Within WC, Ag2BaS4Sn (space group #23) ((001) plane strained biaxially by +1%, remaining dimensions unchanged) is found to have a theoretical minimum vertical band gap of 1.048 eV.
Au5Ag6Al3 (space group P3m1) was studied in SevenNet-0 (machine-learned potential), where its formation energy per atom equals -0.07 eV per atom.
Within DFT-LDA, HgZnS2 (space group R3m) (+3% biaxial strain in the (0001) plane, other dimensions held) is found to have a ΔE vs. the undeformed cell of 18.84 meV/atom and a mean biaxial stress (tension positive) of 4.359 GPa.
Experiment gives AgPt3 (Pm-3m) a volume of 14.83 Å³/atom (diffraction). Within GGA-PBEsol, AgPt3 (space group #65) is found to have a volume of 15.3 Å³ per atom.
CdFe6Sb4 (space group #187) was studied in GGA-PBE, where its largest local magnetic moment (spin contribution) equals 2.380 Bohr magnetons.
Within rSCAN, Ru2TaTi (space group #123) (strained +4.5% in shear between [110] and [001]) is found to have an avg. Fermi velocity vF of 3.415 10⁵ m/s.
Ge2MoSi2Ta (space group #38) was studied in MACE-MPA-0 (machine-learned potential), where its Voigt–Reuss–Hill shear modulus equals 130.2 GPa and its Young's modulus E in the Hill approximation equals 315.3 GPa.
AsGaIn2P2 (space group #119) was studied in PBE0@PBE, where its theoretical band gap equals 1.73 eV.